formula & space group & method & result & observed \\
\hline
ZnYPO & R-3m & GGA-PBEsol & cell parameter a 3.846 Å; c lattice constant 29.97 Å; ρ 5.224 g cm⁻³; average nearest-neighbor distance ⟨dNN⟩ 2.293 Å & a = 3.883 Å \\
Ge2SSe3 & Cm & rVV10 & cell parameter a 11.01 Å; lattice parameter b 6.165 Å; c lattice constant 6.019 Å; ρ 4.014 g cm⁻³; average nearest-neighbor distance ⟨dNN⟩ 2.353 Å; lattice parameter β (conventional cell) 123.0 ° & - \\